DFT results

Measurements on VAsO5 (P21/c) find a volume of 11.92 Å³/atom (298 K, diffraction). rev-vdW-DF2 gives VAsO₅ (P4/nmm) an average volume per atom of 12.6 A^3/atom. PET-OMat-S (machine-learned potential) gives La2Rh4FeSb3 (P-4m2) an average volume per atom of 21.0 A^3/atom. PET-OMat-S (machine-learned potential) predicts that MnNaAs (P4/nmm) (at 4.5 gigapascals) has an average volume per atom of 16.9 A^3/atom. SevenNet-l3i5 (machine-learned potential) predicts that BiInF6 (P3) (remark: doubtful: it relaxed to a cell whose proportions differ from the given one's by over 8%) has an average volume per atom of 18.9 A^3/atom. OFR2 gives CuZrGe (I4/mmm) an average volume per atom of 16.1 A^3/atom. r²SCAN+rVV10 predicts that RuW₂ (P3̄m1) has an average volume per atom of 15.1 A^3/atom. Experiment gives unstrained Bi2Te3 (R-3m) a volume of 33.95 Å³/atom (diffraction). HSE06+D3 gives rhombohedral Bi2Te3 (R-3m) (+1.6% uniaxial strain along [0001]) an average volume per atom of 34.9 A^3/atom. PET-OMat-S (machine-learned potential) gives W3MoCu2Al10 (P4/mmm) (+0.5% biaxial strain in the (001) plane) an average volume per atom of 14.9 A^3/atom.